Calculated properties

At the r2SCAN meta-GGA level, Ag4SiGeS6 in Cm shows an average bond length from Ge to its 4 closest atoms of 2.272 Å and an average bond length from Si to its 4 closest atoms of 2.167 Å.
According to TASK, Ag2S2SnTe in Imm2 (remark: doubtful) has a reciprocal of the direction-averaged inverse hole effective mass of 0.312 m0.
According to PET-MAD-S 1.6+D3(BJ) (machine-learned potential), ordered Hg0.5Zn0.5Se in P-4m2 (pressurized to 3 GPa) has an atomic volume of 24 Å3/atom.
At the DFT (PBEsol) level, AuBSe2 in I-42d (remark: without LO-TO splitting) shows a highest-frequency Γ mode without LO–TO splitting of 556 cm-1.
At the PET-OMat-S (machine-learned potential) level, Ag2Ga2S3Te in C2 shows an atomic volume of 24 Å3/atom.
At the r2SCAN meta-GGA level, Al3Ga2InSb6 in P3m1 (pressurized to 1 GPa) shows a calculated VBM–CBM gap of 0.5 eV.
According to PET-OMAD-S (machine-learned potential), BaCdSn in P63/mmc has a C44 of 24.00 GPa, a Poisson's ratio (Voigt–Reuss–Hill average) of 0.215, a polycrystalline longitudinal sound velocity of 3.099 km s⁻¹, a transverse sound velocity v_t of the polycrystalline aggregate of 1.867 km s⁻¹ and a Debye temperature derived from elastic moduli of 192.6 K.
At the HLE17 level, Cl2Se2Zr in P-1 (remark: doubtful) shows a reciprocal of the direction-averaged inverse hole effective mass of 3.174 m0.
At the MS-B86bl level, BaAl2AuZn in I4mm (remark: doubtful: it includes the strain energy of another functional's geometry) shows a formation enthalpy of -0.5 eV atom⁻¹.
At the MACE-MPA-0+D3(BJ) (machine-learned potential) level, As2Ga4InSb3 in Imm2 (+2% biaxial (001) strain at constant perpendicular cell length) (remark: without LO-TO splitting) shows a highest-frequency Γ mode without LO–TO splitting of 224 cm-1.
At the r2SCAN meta-GGA level, Ga4HfMo2Ti5 in C2/m shows an atomic volume of 16 Å3/atom.
At the HSE06+BSE level, AgLiS in Cmme shows a RI at 589 nm (incl. excitons) of 2.671.
According to HSE06+D3, CO2 (carbon dioxide) in Pnma (remark: without LO-TO splitting) has a highest-frequency Γ mode without LO–TO splitting of 2479 cm-1. Experiment gives CO2 (alpha-CO2 (cubic), Pa-3) a highest zone-centre phonon of 2344 cm⁻¹ (film, 65 K, infrared transmission spectroscopy).
At the DD-PBE0 level, α-lead monoxide in P4/nmm (uniaxial strain ∥ [001]: +3%, transverse dimensions constant) shows a calculated VBM–CBM gap of 2.1 eV. Experimentally, unstrained PbO (tetragonal alpha-PbO (litharge), P4/nmm) has a band gap of 1.8 eV (single crystal, reflectivity).
According to rVV10, ordered Sn0.6Ge0.4S2 in P-3m1 ((0001) in-plane biaxial strain of -2.4%) has a minimum optical phonon frequency ω_min at the Γ point (imaginary modes negative) of 15.66 cm-1.
At the HSE06 hybrid DFT level, PbTiO3 (lead titanium oxide) in Imma shows an atomic volume of 12 Å3/atom. As measured, PbTiO3 (P4mm) has a volume of 12.67 Å³/atom (158 K, diffraction).
At the HSE12 level, ordered Cd0.5Hg0.5S in C2 ((010) in-plane biaxial strain of +2.4%) shows a calculated lowest direct band-gap energy E_dir of 1.973 eV.
According to DFT (PBEsol), Al5Nb3 in Fmm2 has an atomic volume of 16 Å3/atom.
At the DFT (PBEsol) level, Sc2GaN3 in P-3m1 (-1% biaxial strain in the (0001) plane) shows an E(ε) − E(0) of 3.662 meV per atom and a mean biaxial stress (tension positive) of -5.286 GPa.
According to GFN1-xTB (tight binding), S8SnTi2Zr in P2/m (remark: doubtful: it relaxed to a cell whose proportions differ from the given one's by over 8%) has a N(E) within ~0.4 eV of E_F of 0.897 states/eV per atom.
According to HSE06 hybrid DFT, Nb3Zn in Pm-3n has a N(E) within ~0.2 eV of E_F of 0.787 states/eV per atom.
At the r2SCAN meta-GGA level, Al8As7N in F-43m shows a formation enthalpy of -0.6 eV atom⁻¹.
According to HSE06 hybrid DFT, BaHfP2 in R-3m has an atomic volume of 24 Å3/atom.
According to DFT-LDA, RbMgAsCl6 in P312 has a formation enthalpy of -1.6 eV atom⁻¹.
According to mBJ, Ag2AlGaTe6Zn2 in P1 has a m_e* of 0.18 m0.
At the HSE06 hybrid DFT level, Mg2ScSn in P4/mmm (pressurized to 2 GPa) (remark: without LO-TO splitting) shows a highest-frequency Γ mode without LO–TO splitting of 286 cm-1.
At the HSE06 hybrid DFT level, Pb3SrNb2O9 in P-3m1 shows a formation enthalpy of -2.1 eV atom⁻¹.
According to r²SCAN+rVV10, Sn2O3 in R-3 (+1.2% biaxial strain in the (0001) plane) (remark: without LO-TO splitting) has a highest-frequency Γ mode without LO–TO splitting of 640 cm-1.
At the DFT (PBEsol) level, Cu7Ag in Fm-3m shows a formation enthalpy of 0.1 eV atom⁻¹.
According to DFT (PBEsol), Al6Ga3Hf2Zr in Fmmm has a formation enthalpy of -0.5 eV atom⁻¹.
According to PET-MAD-S 1.6 (machine-learned potential), Cu2GeTe3 (copper germanium telluride) in Imm2 ((010) in-plane biaxial strain of -2%) (remark: without LO-TO splitting) has a highest-frequency Γ mode without LO–TO splitting of 218 cm-1.
At the GW (G₀W₀@r²SCAN) level, Cu2ZnI4 in I-42m (+2% uniaxial strain along [100]) shows a calculated VBM–CBM gap of 2.9 eV. When Cu2ZnI4 (I-42m) is measured, the band gap is 3.1 eV (film, optical absorption).